DFT results

trirutile CrTa2O6 (No. 136) / HSE06 / computed bandgap 0.98 eV
La2Ir2Ga (Cmce), (010) surface / r2SCAN / vacuum work function 2.20 eV
Ni2GeO4 (No. 227), (210)-oriented surface / r²SCAN+U / specific surface energy 1.81 J/m2
beta-Sr2SiO4 (No. 14), face: (0 0 1), atoms: as cut / a search for surface states (r²SCAN) / computed portion of the bandgap spanned by surface states 2.65 eV / computed extent of occupied surface states into the band gap 0.47 eV / computed extension of empty surface states into the gap from the conduction band edge 2.18 eV
Zn2SnO4 (No. 91), neutral vacancy on the Zn sublattice (VZn) / r2SCAN / change in total supercell magnetisation on introducing a vacancy 1.96 μB
MgHg4O5 (P3m1) / HSE06 / computed bandgap 0.00 eV
MnGe2S4 (No. 166) / r²SCAN+rVV10 / maximum local moment m_max 3.80 μB / spontaneous magnetization 0.00 T / abs(P(EF)) 0.00 % / energy advantage of parallel spin alignment over the best alternative arrangement -69 meV per magnetic atom
TaSiAs (No. 129) / r2SCAN / rigidity modulus 110 GPa / Young's modulus E 271 GPa
RbBiSiS4 (P21/c), neutral Si vacancy / r2SCAN / change in total supercell magnetisation on introducing a vacancy 0.00 μB
BaZr4S8 (No. 166), (01-18)-oriented surface / r²SCAN+rVV10 / specific surface energy 0.55 J/m2
MnRuAs (No. 189) / r2SCAN / cell volume per atom 14.8 Å³/atom; vs measured: volume = 14.76 Å³/atom (diffraction)
Pb16Ti15TaO48 (No. 107) / r2SCAN / computed bandgap 0.00 eV
In2Si2O7 (No. 12) / r²SCAN for the defects, against the other code's G0W0 band edges / p-type pinning energy E_pin(p) − E_VBM(G₀W₀) 2.21 eV / n-type pinning energy below the G0W0 conduction band minimum -0.52 eV
In4SiO8 (No. 12) / r2SCAN / clamped-ion permittivity ε∞ computed with the r2SCAN functional 3.99
NbTe5 (No. 11) / r²SCAN+D4 / cell volume per atom 32.7 Å³/atom
chalcopyrite CdGeP2 (I-42d) / r2SCAN / cell volume per atom 22.5 Å³/atom; vs measured: volume = 22.15 Å³/atom (diffraction)
Fe2NiPt4Cu (No. 99) / r2SCAN / bulk modulus B 220 GPa
α-Ti (No. 194), single hafnium impurity atom / r2SCAN / solution energy of Hf on the Ti site 0.16 eV / heat of solution of hafnium on the titanium sublattice at the solubility limit 0.21 eV / volume change per Hf atom substituting for Ti 5.2 Å³ / solute–vacancy binding energy of Hf substituting for Ti 0.09 eV
cubic SrTiO3 (No. 221) / HSE06, of the electrons alone, at long wavelengths / refractive index n 2.252 / birefringence 0.000; vs measured: refractive index = 2.41 (cubic, 298 K); SrTiO3 (phase not stated): size of the birefringence = 0.001 (single crystal, 99% 18O-substituted, ferroelectric, approximate low-temperature maximum, zero field, rotating analyzer)
Cu2FeO4 (No. 74) / r²SCAN+U+rVV10 / net magnetization 0.00 Bohr magnetons per atom
Cd2InBi5 (No. 8), (20-1)-oriented surface / RPBE / specific surface energy 0.09 J/m2
Hf2NbGe2 (No. 127) / r2SCAN / elongation of the equilibrium crystal habit 1 / particle flatness (Wulff model) 1 / area-weighted mean surface energy from the Wulff construction 2.04 J/m2 / E_form (5 nm NP) -0.460 eV/atom / Wadell sphericity of the Wulff polyhedron 0.96
half-Heusler LuPtBi (No. 216) / r2SCAN / surface energy of the most stable facet and termination 1.03 J/m2
Mg2Co3Si (No. 194), (11-23)-oriented surface / r2SCAN / specific surface energy 1.91 J/m2